Simulation summary

tetragonal TiWCu2 in P4/mmm was studied in PBEsol, where its density of states within about 0.2 eV of the Fermi level equals 1.027 states/eV per atom and its mean Fermi velocity equals 3.351 10⁵ m/s.

WSnS2Se2 in Cm was studied in PBE+D3(BJ), where its density of states within about 0.2 eV of the Fermi level equals 0.285 states/eV per atom.

Within PBE, monoclinic CoNi3Si4 in Pm (+3% uniaxial strain along [010]) is found to have a density of states within about 0.2 eV of the Fermi level of 0.295 states/eV per atom.

Within PBE, hexagonal HfCrN2 in P-6m2 (on the lattice of HfTiN2) is found to have a density of states within about 0.2 eV of the Fermi level of 0.494 states/eV per atom, a spin polarisation near the Fermi level of 31.13 % and a largest spin moment on one atom of 1.865 μB.

A free-standing 2D crystal of ZrMoSe4 (+2% uniaxial strain in its plane, at right angles to a shortest lattice vector) was studied in PW91, where its density of states within about 0.2 eV of the Fermi level equals 0.542 states/eV per atom.

Within PBE, CrNi3 in R-3m (-3.6% biaxial strain in the (0001) plane) is found to have a density of states within about 0.2 eV of the Fermi level of 1.376 states/eV per atom, a mean Fermi velocity of 2.725 10⁵ m/s, a spin polarisation near the Fermi level of -31.42 %, a largest spin moment on one atom of 0.419 μB, an energy relative to the unstrained cell of 47.23 meV/atom and a mean in-plane stress, positive in tension of -20.36 GPa.

monoclinic ordered TiSi0.5Ge0.5 in C2/m (-1.2% biaxial strain in the (010) plane) was studied in WC, where its density of states within about 0.2 eV of the Fermi level equals 0.501 states/eV per atom.

tetragonal SiGa in I-4m2 was studied in LDA, where its density of states within about 0.2 eV of the Fermi level equals 0.434 states/eV per atom and its mean Fermi velocity equals 11.50 10⁵ m/s.

Within rSCAN, tetragonal AlAg in P4/nmm is found to have a density of states within about 0.2 eV of the Fermi level of 0.239 states/eV per atom and a mean Fermi velocity of 10.18 10⁵ m/s.

Within PBE, Pd2GeSi in Pmn21 is found to have a density of states within about 0.2 eV of the Fermi level of 0.306 states/eV per atom.

Within LDA+SOC, WC-type niobium nitride (+0.5% biaxial strain in the (0001) plane) is found to have a density of states within about 0.2 eV of the Fermi level of 0.124 states/eV per atom.

Hg2O in Pn-3m was studied in LDA (remark: doubtful), where its density of states within about 0.2 eV of the Fermi level equals 0.306 states/eV per atom.

Within LDA, rhombohedral ordered InP0.5Sb0.5 in R3m is found to have a density of states within about 0.2 eV of the Fermi level of 0.058 states/eV per atom.

Within revPBE, L12 PtCu3 is found to have a density of states within about 0.2 eV of the Fermi level of 0.414 states/eV per atom.

Within r2SCAN, tetragonal NiCu3 in P4/mmm is found to have a density of states within about 0.2 eV of the Fermi level of 0.505 states/eV per atom and a mean Fermi velocity of 5.516 10⁵ m/s.

rhombohedral LaPd2Si in R-3m was studied in TPSS, where its density of states within about 0.2 eV of the Fermi level equals 0.529 states/eV per atom and its mean Fermi velocity equals 5.692 10⁵ m/s.

Within PBE+SOC, rock-salt hafnium carbide in Fm-3m (+3% biaxial strain in the (110) plane, other dimensions held) is found to have a density of states within about 0.2 eV of the Fermi level of 0.143 states/eV per atom.

MgCuPBr in P4/mmm was studied in PBEsol+D3(BJ), where its density of states within about 0.2 eV of the Fermi level equals 0.615 states/eV per atom and its mean Fermi velocity equals 4.182 10⁵ m/s.

monoclinic IrRu3Si4 in Pm was studied in PBEsol, where its density of states within about 0.2 eV of the Fermi level equals 0.488 states/eV per atom.

Within vdW-DF, HfZrN2 in P4/mmm is found to have a density of states within about 0.2 eV of the Fermi level of 0.333 states/eV per atom, a mean Fermi velocity of 9.551 10⁵ m/s, a shear modulus (Hill average) of 139.2 GPa, a Young's modulus (Hill average) of 348.8 GPa, an elastic constant C11 of 413.2 GPa and an elastic constant C12 of 188.3 GPa.

Within r2SCAN, fcc scandium is found to have a density of states within about 0.2 eV of the Fermi level of 1.917 states/eV per atom, a mean Fermi velocity of 2.804 10⁵ m/s, a shear modulus (Hill average) of 18.04 GPa, a Young's modulus (Hill average) of 48.46 GPa, an elastic constant C11 of 62.41 GPa and an elastic constant C12 of 45.97 GPa. As measured, Sc (P63/mmc) has a Young's modulus of 74.4 GPa (CRC handbook value). As measured, Sc (α, hcp, P63/mmc) has a shear modulus of 29.4 GPa (300 K).

Within PBEsol, hexagonal Pd4GeTi in P-6m2 (at 6 GPa) is found to have a density of states within about 0.2 eV of the Fermi level of 0.707 states/eV per atom.

Ti5C2N3 in I4/mmm (on the lattice of Hf5C2N3) was studied in revTPSS, where its density of states within about 0.2 eV of the Fermi level equals 0.459 states/eV per atom.

Within TPSS, LaIr3Si2 in P6/mmm (at 7.5 GPa) is found to have a density of states within about 0.2 eV of the Fermi level of 0.236 states/eV per atom.

Within PBE+D3(BJ), PtSSe in C2/m (-1.6% biaxial strain in the (001) plane) (remark: doubtful) is found to have a density of states within about 0.2 eV of the Fermi level of 0.156 states/eV per atom.

Within RPBE, famatinite-type Cu3AsSe4 (+2% biaxial strain in the (001) plane) is found to have a density of states within about 0.2 eV of the Fermi level of 0.345 states/eV per atom.

Within optB88-vdW, Ag2CdSnO4 in P4mm is found to have a density of states within about 0.2 eV of the Fermi level of 0.346 states/eV per atom.

Within PBE, cubic FeNi in Pm-3m is found to have a density of states within about 0.2 eV of the Fermi level of 1.536 states/eV per atom, a mean Fermi velocity of 2.725 10⁵ m/s, a spin polarisation near the Fermi level of -77.99 % and a largest spin moment on one atom of 2.730 μB. When FeNi (alloy, Fm-3m) is measured, the ordered moment is 2.6 μB (for Fe, neutron diffuse scattering).

Within LDA, trigonal TiPtS2Se2 in P-3m1 (+2% biaxial strain in the (0001) plane) (remark: doubtful) is found to have a density of states within about 0.2 eV of the Fermi level of 0.316 states/eV per atom.

trigonal TaSnPtS6 in P3m1 (-3% uniaxial strain along [1-100], other dimensions held) was studied in PBEsol+SOC, where its density of states within about 0.2 eV of the Fermi level equals 0.218 states/eV per atom.

fcc cobalt was studied in PBEsol, where its density of states within about 0.2 eV of the Fermi level equals 1.116 states/eV per atom, its mean Fermi velocity equals 3.886 10⁵ m/s, its spin polarisation near the Fermi level equals -73.31 %, its shear modulus (Hill average) equals 121.3 GPa, its Young's modulus (Hill average) equals 312.0 GPa and its elastic constant C11 equals 341.8 GPa. As measured, it has a Young's modulus of 199.7 GPa (β (fcc), 298 K) and a C11 of 225 GPa (298 K). As measured, Co (P63/mmc) has a shear modulus of 75 GPa.

Within r2SCAN, trigonal HfNbCN in P3m1 is found to have a density of states within about 0.2 eV of the Fermi level of 0.153 states/eV per atom and a mean Fermi velocity of 4.829 10⁵ m/s.